Computed values

formula, symmetry, system, theory, remark, result, measured
Cr3Ta4, "I4/mmm, tetragonal", -, PBEsol, -, heat of formation -0.01 eV atom⁻¹, -
C24H15F6O8BiS8, "P-1, triclinic", -, rVV10, -, Hill shear modulus 8.58 GPa; polycrystalline Young's modulus (Hill) 23.12 GPa; VRH Poisson's ratio 0.347, -
Mo2WS2Se2Te2, "P3m1, trigonal", "P3m1 ordering, 4% unlike pairs", rVV10, -, heat of formation -0.49 eV atom⁻¹, -
C4H8N2O2Se, "P-1, triclinic", (010) plane strained biaxially by -0.5%, DD-r2SCANH, -, calculated band gap Eg 4.89 eV, -
Nb2Pd2GeSi, Pmc21, -, PET-OMat-S (machine-learned potential), -, average volume per atom 15.7 Å^3/atom, -
NiTi2ZrSi4, "Pm, monoclinic", (001) plane strained biaxially by -2.4%, LDA, -, density of states within about 0.2 eV of the Fermi energy 0.567 states/eV per atom; E_strain 9.668 meV atom⁻¹; ⟨σ∥⟩ (tension positive) -3.828 GPa, -
NiZn7Pt, "Fmm2, orthorhombic", -, HSEsol, -, density of states within about 0.2 eV of the Fermi energy 0.248 states/eV per atom, -
CuMgBa, "P4/nmm, tetragonal", (001) plane strained biaxially by -1%, PET-OMAD-S (machine-learned potential), -, E_strain 0.812 meV atom⁻¹; ⟨σ∥⟩ (tension positive) -0.484 GPa, -
B3N, Cmmm, -, r2SCAN+rVV10, -, heat of formation 0.53 eV atom⁻¹, -
PdSr3Ba, "I4mm, tetragonal", -, HSE06, -, heat of formation -0.34 eV atom⁻¹, -
Sr4GeSeBr2, "P2/m, monoclinic", -, PBE0, -, calculated smallest valence-to-conduction band gap at the same k-point 1.129 eV; optical transition energy (median) 4.729 eV, -
HfVSi, P4/nmm, -, PBEsol, -, density of states within about 0.2 eV of the Fermi energy 0.454 states/eV per atom; Hill shear modulus 64.90 GPa; polycrystalline Young's modulus (Hill) 173.2 GPa; second-order elastic constant C11 213.6 GPa; second-order elastic constant C12 202.1 GPa; second-order elastic constant C13 96.77 GPa, -
SOCl2, "P21/c, monoclinic", under an applied pressure of 4 GPa, HSE06+D3, -, first-shell O bond distance (max.) 1.431 Å; change in cell volume -25.92 %, -
GaCuBeSe3, "Cc, monoclinic", -, PET-OMat-S+D3(BJ) (machine-learned potential), -, shear sound speed (polycrystalline) 2.537 km/s; Debye temperature ΘD from the average sound velocity 311.4 K, -
PbRb2Se2, "Ibam, orthorhombic", -, PET-OMAD-S (machine-learned potential), without LO-TO splitting, top zone-centre optical mode 153 1/cm, -
Zn2Cd3MgSe6, "Cm, monoclinic", -, PBEsol+D3(BJ), doubtful: it includes the strain energy of another functional's geometry, heat of formation -0.59 eV atom⁻¹, -
SnCaO3, "P4/mbm, tetragonal", -, MACE-MPA-0 (machine-learned potential), -, average volume per atom 13.0 Å^3/atom, SnCaO3 (Pm-3m): volume = 10.97 Å³/atom (diffraction)
Cu4InGaAl2S8, Amm2, +1% uniaxial strain along [100], r2SCAN, -, first-shell In bond distance (max.) 2.469 Å; average strain perpendicular to the loading direction -0.314 %, -
alpha-SnSe, "Pnma, orthorhombic", [001] axis strained uniaxially by -1.5%, vdW-DF-C09, -, hole eff. mass (directional harmonic avg.) 0.303 m_0, "unstrained SnSe (orthorhombic, Pnma): hole mass = 0.15 m_e (density-of-states)"
Fe3RhSi4, R3, -, vdW-DF-cx, -, net magnetization 0.17 μB per atom, -
InAgTi6, "Pm-3, cubic", under an applied pressure of 1.5 GPa, HISS, -, density of states within about 0.2 eV of the Fermi energy 0.270 states/eV per atom, -
CdMgLi2Sb2, "P-4m2, tetragonal", -, MACE-MPA-0+D3(BJ) (machine-learned potential), -, heat of formation -0.44 eV atom⁻¹, -
W2Mo2CrC5, Pm, Amm2 order with 25% unlike pairs, PBEsol+DMFT, -, largest long-lived d-shell local moment in the paramagnetic state 0.054 μ_B; max. d-shell μ_inst 1.855 μ_B; quasiparticle mass enhancement factor m*/mb 1.073, -
Mn3Pt5, P2/m, -, r2SCAN, -, a-axis lattice constant 5.489 Å; cell parameter along the b axis 3.951 Å; c 5.494 Å; density 15.90 g/cm3; mean NN distance 2.713 Å; lattice parameter β (conventional cell) 91.29 °, -
Mn2N, "Pbcn, orthorhombic", FM ordering, HSE06, -, maximum spin magnetic moment on a single atom 2.858 μ_B, "Mn2N (orthorhombic, Pbcn): ordered moment = 1.6 μB (for Mn, 120 K)"
Pt7Mn, "Cmmm, orthorhombic", -, PBEsol, -, density of states within about 0.2 eV of the Fermi energy 1.219 states/eV per atom; spin polarization P close to the Fermi level 21.74 %; maximum spin magnetic moment on a single atom 3.619 μ_B; magnetocrystalline anisotropy per atom (positive favours an easy axis over an easy plane) 0.080 meV atom⁻¹; Ku 0.867 MJ/m³, -
CsBrCl2, "P63/mmc, hexagonal", -, TASK, -, calculated smallest valence-to-conduction band gap at the same k-point 3.450 eV, -
MoWCd2N4, "P-6m2, hexagonal", -, r2SCAN, -, density of states within about 0.2 eV of the Fermi energy 0.104 states/eV per atom, -
HgLiFrTe2, "I-4m2, tetragonal", -, r2SCAN, -, hole eff. mass (directional harmonic avg.) 0.371 m_0; optical transition energy (median) 4.467 eV, -
Au2GeSe3, Cmc21, -0.75% biaxial strain in the (100) plane, r2SCAN+D3(BJ), -, average volume per atom 25.6 Å^3/atom, -
Al3AgPr, "I4mm, tetragonal", (100) plane strained biaxially by -0.75%, BEEF-vdW, -, net magnetization 0.47 μB per atom, -
CsNa2P, Fm-3m, -, MACE-MPA-0 (machine-learned potential), -, heat of formation -0.17 eV atom⁻¹, -